{"formula": "FeAlAu2O4", "sg": "R-3m", "xc": "DFT (r2SCAN)", "magnetic moment [Bohr magnetons per atom]": 0.62}
{"formula": "Hf2CrZn", "sg": "P4/mmm", "xc": "DFT-PBEsol", "remark": "without LO-TO splitting", "highest phonon wavenumber at q = 0 (without LO–TO splitting) [cm^-1]": 218}
{"formula": "Ni4Al5", "sg": "I4/mmm", "xc": "DFT (r2SCAN)", "crystal density [g/cm³]": 5.489, "mean nearest-neighbor separation [Å]": 2.493, "length of lattice vector a [Å]": 7.649, "unit-cell parameter c [Å]": 3.823, "average of the 12 shortest interatomic distances from the Al site [Å]": 2.596}
{"formula": "Sb6TeO12", "sg": "R-3", "xc": "DFT-PBEsol", "static dielectric constant": 15.4}
{"formula": "SrIrRhO6", "sg": "P-31m", "xc": "DFT-PBEsol", "atomic volume [A^3/atom]": 13.6}
{"formula": "Tl2Te5", "sg": "C2/m", "xc": "DFT (r2SCAN)", "atomic volume [A^3/atom]": 36.3}
{"formula": "cubic perovskite BaMoO3", "sg": "Pm-3m", "xc": "SevenNet-l3i5 (machine-learned potential)", "speed of sound (longitudinal, polycrystalline) [km/s]": 5.366, "v_t (polycrystal) [km/s]": 2.167, "θ_D from the mean sound velocity [K]": 300.8}
{"formula": "AlSF", "sg": "Amm2", "xc": "r2SCAN+D3(BJ)", "E_form [eV atom⁻¹]": -2.00}
{"formula": "Al9V2Sr", "sg": "P6/mmm", "xc": "DFT (LDA)", "average DOS within approximately ±0.4 eV of the Fermi level [states/eV per atom]": 0.508}
{"formula": "HfZr2S6", "sg": "C2/m", "xc": "DFT-PBEsol", "remark": "doubtful: it includes the strain energy of another functional's geometry", "E_form [eV atom⁻¹]": -1.60}
{"formula": "PdFeS2", "sg": "P-6m2", "case": "under 8 GPa pressure", "xc": "HISS", "remark": "doubtful", "atomic volume [A^3/atom]": 15.7}
{"formula": "SnGe2SiO8", "sg": "Cmmm", "xc": "HSE06@PBE", "computed band-gap energy [eV]": 3.77}
{"formula": "GaCuMg2Se4", "sg": "Ama2", "xc": "AK13", "electron band mass [mₑ]": 0.26}
{"formula": "RuSb", "sg": "Pnma", "case": "+2.4% biaxial strain in (010), no Poisson relaxation", "xc": "revTPSS", "computed band-gap energy [eV]": 0.00, "lab value": "unstrained RuSb (Pnma): band gap = 0 eV (a metal, no gap)"}
{"formula": "ZnHg2PbTe4", "sg": "I-4", "xc": "DFT-PBEsol", "lowest optical phonon frequency at Γ (imaginary shown as negative) [cm^-1]": 15.76}
{"formula": "RbV2S2O", "sg": "P4/mmm", "xc": "DFT-PBEsol", "magnetic moment [Bohr magnetons per atom]": 0.00}